{"formula": "SrRhGa", "sg": "#129", "case": "-0.75% isotropic strain within the (001) plane", "xc": "AM05", "density of states within about 0.2 eV of the Fermi energy [states/eV per atom]": 0.334, "E_strained − E_unstrained [meV atom⁻¹]": 1.078, "average in-plane normal stress (+ tensile, − compressive) [GPa]": -0.890}
{"formula": "TiZnAl", "sg": "P-6m2", "xc": "LDA (VWN)", "density of states within about 0.2 eV of the Fermi energy [states/eV per atom]": 0.470, "average electron speed at the Fermi level [10⁵ m/s]": 3.424}
{"formula": "CaRh₂GaGe", "sg": "#107", "xc": "SG4", "density of states within about 0.2 eV of the Fermi energy [states/eV per atom]": 0.414}
{"formula": "Ba₂SrCaCd", "sg": "#123", "xc": "optB86b-vdW", "density of states within about 0.2 eV of the Fermi energy [states/eV per atom]": 1.502}
{"formula": "fcc Cu", "case": "+1% [001] uniaxial strain", "xc": "PBEsol", "density of states within about 0.2 eV of the Fermi energy [states/eV per atom]": 0.299, "average electron speed at the Fermi level [10⁵ m/s]": 10.86, "direction-averaged Drude plasma frequency [eV]": 9.078, "in-plane Drude plasma frequency [eV]": 9.077, "unscreened plasma frequency along c [eV]": 9.080, "ρ0λ averaged over transport directions [10⁻¹⁶ Ω m²]": 6.521, "expt.": "unstrained Cu (Fm-3m): plasma energy = 8.76 eV (Drude fit to optical data), plasma energy = 8.8 eV (by fitting optical data), plasma energy = 8.4 eV (300 K, infrared Drude fit)"}
{"formula": "LuCoPO", "sg": "#129", "xc": "rMS-RPBEl", "density of states within about 0.2 eV of the Fermi energy [states/eV per atom]": 0.224, "spin polarization near the Fermi level [%]": 36.22, "largest local magnetic moment (spin contribution) [Bohr magnetons]": 0.504}
{"formula": "PdTe₂", "sg": "#58", "xc": "HSE06", "remark": "doubtful: it relaxed to a cell whose proportions differ from the given one's by over 8%", "density of states within about 0.2 eV of the Fermi energy [states/eV per atom]": 0.294}
{"formula": "HfCuSn", "sg": "#129", "xc": "AM05", "density of states within about 0.2 eV of the Fermi energy [states/eV per atom]": 0.398}
{"formula": "Ca₂AuIn", "sg": "#123", "xc": "HSE06", "remark": "doubtful: it relaxed to a cell whose proportions differ from the given one's by over 8%", "density of states within about 0.2 eV of the Fermi energy [states/eV per atom]": 0.535, "average electron speed at the Fermi level [10⁵ m/s]": 6.110}
{"formula": "half-Heusler CuMgBi", "sg": "F-43m", "case": "at 3 GPa", "xc": "PBEsol", "density of states within about 0.2 eV of the Fermi energy [states/eV per atom]": 0.177, "average electron speed at the Fermi level [10⁵ m/s]": 8.066}
{"formula": "ScZrRhCu", "sg": "#216", "case": "+2.25% biaxial strain in (001), no Poisson relaxation", "xc": "PBEsol", "density of states within about 0.2 eV of the Fermi energy [states/eV per atom]": 0.779, "average electron speed at the Fermi level [10⁵ m/s]": 3.790, "E_strained − E_unstrained [meV atom⁻¹]": 15.16, "average in-plane normal stress (+ tensile, − compressive) [GPa]": 6.117}
{"formula": "Ta₂Co", "sg": "#140", "case": "-2% isotropic strain within the (001) plane", "xc": "LDA", "density of states within about 0.2 eV of the Fermi energy [states/eV per atom]": 0.831}
{"formula": "NbRuCu4", "sg": "F-43m", "xc": "PBEsol", "density of states within about 0.2 eV of the Fermi energy [states/eV per atom]": 0.592, "arithmetic mean of the Voigt and Reuss shear moduli [GPa]": 85.79, "E_VRH [GPa]": 227.4, "C11 [GPa]": 359.1, "C12 [GPa]": 146.6, "C44 [GPa]": 74.32}
{"formula": "MgYAu₂Cd₂", "sg": "#164", "case": "+1% isotropic strain within the (0001) plane", "xc": "LDA+SOC", "density of states within about 0.2 eV of the Fermi energy [states/eV per atom]": 0.491}
{"formula": "Co2NiGe2", "sg": "R3m", "case": "+1.6% uniaxial strain along [11-20]", "xc": "r2SCAN", "density of states within about 0.2 eV of the Fermi energy [states/eV per atom]": 0.500, "E_strained − E_unstrained [meV atom⁻¹]": 1.521, "uniaxial stress σ (positive in tension) [GPa]": 2.511}
{"formula": "WPt₂Ni", "sg": "#139", "case": "lattice parameters set to WRu₂Ni values", "xc": "HSE06", "density of states within about 0.2 eV of the Fermi energy [states/eV per atom]": 0.453, "spin polarization near the Fermi level [%]": 14.71, "largest local magnetic moment (spin contribution) [Bohr magnetons]": 0.153}